Calculated properties

r2SCAN+U predicts that FeTiO3F (Cc) has an energy above competing phases of 18 meV/atom.

r2SCAN meta-GGA predicts that monoclinic germanium phosphide has a volume of 23 Å³ per atom. In experiments on GeP (C2/m), the volume is 20.75 Å³/atom (90 K, diffraction).

r2SCAN+U predicts that monoclinic CoLiBr2F (C2/m) has a density of 4.19 g/cm³ and an energy above competing phases of 56 meV/atom.

r2SCAN meta-GGA gives rhombohedral Fe8Si (0001) (R-3) a work function of 3.7 eV.